Calculated properties

Mn substituting for Fe in Fe2B [I4/mcm] (25% Mn) was studied in revPBE, where its mean density of states in a window of roughly ±0.4 eV centred on EF equals 0.907 states/eV per atom, its spin polarization ratio near the Fermi energy equals 5.92 %, its total magnetic moment per cell equals 5.816 μB and its largest atomic spin magnetic moment equals 1.764 μB.
cubic AuGa2 [Fm-3m] was studied in PBEsol (remark: doubtful), where its mean density of states in a window of roughly ±0.4 eV centred on EF equals 0.285 states/eV per atom.
A neutral Sc vacancy in ScN [I4/mmm] (under -3% of biaxial strain in the (001) plane, 32-atom cell) was studied in PW91, where its computed widest DOS gap near the Fermi level EF equals 0.307 eV and its computed ε(lowest unoccupied) − ε(highest occupied) equals 0.000 eV. In experiments on undoped ScN (Fm-3m), the band gap is 0.9 eV.
A (100) thin film of VO2 (ca. 11 Å thick) was studied in PBE, where its mean density of states in a window of roughly ±0.2 eV centred on EF equals 0.442 states/eV per atom, its spin polarization ratio near the Fermi energy equals 92.53 % and its largest atomic spin magnetic moment equals 1.279 μB.
An antimony-on-tellurium substitution (Sb_Te) (site 4 of 4) in monoclinic WMoTe4 [P2_1/m] (6.25% Sb doping) was studied in LDA, where its mean density of states in a window of roughly ±0.4 eV centred on EF equals 0.315 states/eV per atom.
A neutral N vacancy (site 3 of 3) in Hf5N5O2 [C2/m] (36-atom cell, from the pure elements) was studied in r²SCAN (remark: doubtful: it includes the strain energy of another functional's geometry), where its formation energy E_f equals 4.10 eV.
A 2D sheet of monoclinic SnGeS4 [P2/m] (thickness 1 layer) was studied in LDA, where its ionization potential (IP) equals 6.67 eV.
The (110) facet of tetragonal SiSe2 [I-42d] (film 10.0 angstroms in thickness) was studied in AM05, where its E_vac − E_CBM equals 4.18 eV.
monoclinic PtPd [C2/m] was studied in PBE, where its mean atomic volume equals 15.4 Å³ per atom.
rhombohedral TiSn3S8 [R-3m] was studied in PBE, where its B0 equals 38 GPa.
Within SevenNet-0 (machine-learned potential), the (110) facet of cubic NbC [F-43m] (film 3.4 angstroms in thickness) is found to have a surface energy per unit area of 2.02 J/m². Measurements on NbC (Fm-3m) find a mean surface energy of 2.35 J/m².
Within PBEsol, neutral interstitial cesium (Cs_i) in hexagonal CsNiCl3 [P6_3/mmc] (periodic cell with 30 atoms) is found to have a largest displacement of a host atom of 1.211 Å.
Within SevenNet-0 (machine-learned potential), tetragonal Hf3ZrO8 [I-42m] is found to have a highest Γ-point phonon frequency of the simulation cell of 687.3 1/cm and a ΔE_mix vs. P42/nmc HfO2 and P42/nmc ZrO2 of -0.703 meV per atom.
Within r²SCAN, the (111) facet of Cu (film 16.8 angstroms in thickness) is found to have a workfunction of 4.78 eV. In the lab, it shows a work function of 4.86 eV (single crystal, (111) face, photoelectric).
Within PBEsol, the (110) facet of tetragonal RuIr [P4/mmm] (film 9.5 angstroms in thickness) is found to have a workfunction of 5.33 eV.
A 2D sheet of rhombohedral InSbSe3 [R3m] (thickness 1 layer) was studied in HSE06 (remark: doubtful), where its ionization potential (IP) equals 5.59 eV.
Within PBEsol, orthorhombic Mg4Cr4P4BrCl3 [Imm2] is found to have a ρ of 2.809 g/cm3, a mean distance to the closest neighbouring atom of 2.410 Å, a lattice constant a of 7.500 Å, a unit-cell parameter b of 8.814 Å, a c-axis length of 11.00 Å and a mean bond length at the Br site for 4-fold coordination of 2.641 Å.
The (010) facet of scotlandite (PbSO3) (film 10.6 angstroms in thickness) was studied in SCAN (remark: doubtful: it includes the strain energy of another functional's geometry), where its surface energy per unit area equals 0.43 J/m².
Within PBEsol, a neutral interstitial copper atom (Cu_i) in monoclinic GeSi2N4 [Cc] (periodic cell with 28 atoms) is found to have a computed widest DOS gap near the Fermi level EF of 2.293 eV and a computed ε(lowest unoccupied) − ε(highest occupied) of 0.000 eV.
The (10-10) facet of hexagonal Ta2NbN3 [P-62c] (film 4.5 angstroms in thickness) was studied in PBEsol, where its computed energy gap equals 0.00 eV.
Within r²SCAN, a scandium-on-hafnium substitution (Sc_Hf) (next to 4 Al, 6 Hf and 2 Zr) in orthorhombic Hf2ZrAl [Pmm2] (1 in every 16 substituted) is found to have a mean density of states in a window of roughly ±0.4 eV centred on EF of 0.881 states/eV per atom.
Within PET-MAD-S 1.6 (machine-learned potential), monoclinic Ge2BiSbTeSe4 [Cm] is found to have an enthalpy of formation of -0.19 eV atom⁻¹.
Within r²SCAN, cubic YPtSb [F-43m] is found to have a lattice constant a of 6.585 Å, a ρ of 9.439 g/cm3, a mean distance to the closest neighbouring atom of 2.851 Å and a minimum nearest-neighbour distance of 2.851 Å. Experiment gives it a = 6.538 Å (polycrystal, powder X-ray diffraction at room temperature).
Within PET-OMAD-S (machine-learned potential), the (010) facet of orthorhombic AgInSn [Amm2] (film 5.2 angstroms in thickness) is found to have a surface energy per unit area of 0.63 J/m².